Simulation summary

tetragonal In2CuSbSe2 (#119), lattice parameters set to CuIn2AsSe2 values by HSE -> calculated smallest direct gap 0.445 eV
Mn2CoAl (F-43m), -1.5% biaxial strain in the (110) plane by GGA-PBEsol (remark: doubtful) -> magnetic moment per atom 0.50 μB/atom [experimental value: unstrained Mn2CoAl (F-43m): saturation moment per atom 0.5 μB (polycrystal, 5 K, SQUID magnetometry)]
tetragonal Hg4PbTe5 (#119) by SCAN (remark: doubtful: it includes the strain energy of another functional's geometry) -> ΔHf -0.14 eV/atom
monoclinic Pt4Sr5 (#12), lattice parameters set to Ca5Pt4 values by r²SCAN -> average nearest-neighbor distance ⟨dNN⟩ 2.828 Å, average distance from the Sr site to its first coordination shell 3.075 Å
hexagonal Zn2BaSi (#194), lattice parameters set to BaLi2Si values by LDA -> near-Fermi-level density of states (DOS, window half-width ≈ 0.2 eV) 0.425 states/eV per atom
tetragonal Al4P3Sb (#115), lattice parameters set to Al4As3Sb values by rSCAN -> calculated bandgap 1.18 eV
Sb2S3, sheet, -1.6% uniaxial strain along a shortest lattice vector by TPSS -> electron affinity (EA) 3.92 eV
tetragonal CoAg2SiTe4 (#121) by r²SCAN -> calculated density 5.772 g/cc, average nearest-neighbor distance ⟨dNN⟩ 2.616 Å, lattice constant a 6.034 Å, unit-cell parameter c 12.85 Å, average distance from the Co site to its 4 nearest neighbors 2.616 Å
trigonal Sn2Rh2YMg (#164), lattice parameters set to MgYRh2Ge2 values by r²SCAN -> C33 188.1 GPa, C44 87.03 GPa, VRH Poisson's ratio 0.331, polycrystalline longitudinal sound velocity 5.436 km/s, polycrystalline shear wave velocity 2.734 km/s, θD from the mean sound velocity 352.0 K
hexagonal vanadium(II) sulfide (#186) by r²SCAN -> magnetic moment per atom 1.50 μB/atom
Zr3Ti3Pb2 (P-6m2) by BLYP -> calculated bandgap 0.00 eV
monoclinic Bi2Sr2O7 (#12) by SevenNet-0 (machine-learned potential) -> shear modulus (VRH average) 12.96 GPa, E_VRH 36.07 GPa, VRH Poisson's ratio 0.392, polycrystalline longitudinal sound velocity 3.724 km/s, polycrystalline shear wave velocity 1.572 km/s, θD from the mean sound velocity 194.0 K
orthorhombic Au3AgNb6 (#38) by HSE -> near-Fermi-level density of states (DOS, window half-width ≈ 0.2 eV) 0.514 states/eV per atom
MgZnC (P4222) by mBJ -> orientationally averaged effective hole mass (harmonic average) 0.301 m0, median ħω of optical transitions 4.908 eV
trigonal TiMgInCl6 (#149), lattice parameters set to InCdTiCl6 values by GGA-PBEsol -> magnetic moment per atom 0.11 μB/atom
triclinic Pb5SnO8 (#2) by LAK -> median ħω of optical transitions 5.622 eV
monoclinic AlInPSb (#11) by HSE -> near-Fermi-level density of states (DOS, window half-width ≈ 0.2 eV) 0.218 states/eV per atom
tetragonal InCoMn2N (#123) by MN15-L (remark: doubtful) -> calculated bandgap 0.00 eV
orthorhombic TaRb3Se3Te (#36) by LDA (remark: doubtful: it includes the strain energy of another functional's geometry) -> ΔHf -1.07 eV/atom
tetragonal MoAg2MgSe4 (#82) by PET-OMat-S (machine-learned potential) (remark: not the ground state) -> ΔHf -0.34 eV/atom
CsEuTe2 (P63/mmc), -2.4% uniaxial strain along [0001] by r²SCAN -> average volume per atom 42.3 A^3/atom
triclinic Ni2Cu4Au (#2) by r²SCAN -> calculated density 11.22 g/cc, average nearest-neighbor distance ⟨dNN⟩ 2.500 Å, lattice constant a 4.444 Å, b-axis lattice constant 4.453 Å, unit-cell parameter c 4.455 Å, average distance from the Au site to its 12 nearest neighbors 2.601 Å
TaPd2Al (P63/mmc) by PET-OMAD-S (machine-learned potential) -> bulk modulus 188 GPa
monoclinic C2H2N6O4 (#14), pressure: 3 GPa by r2SCAN+D3(BJ) -> average volume per atom 9.6 A^3/atom [experimental value: C2H2N6O4 (P21/c) at ambient pressure: volume 11.47 Å³/atom (293 K, diffraction)]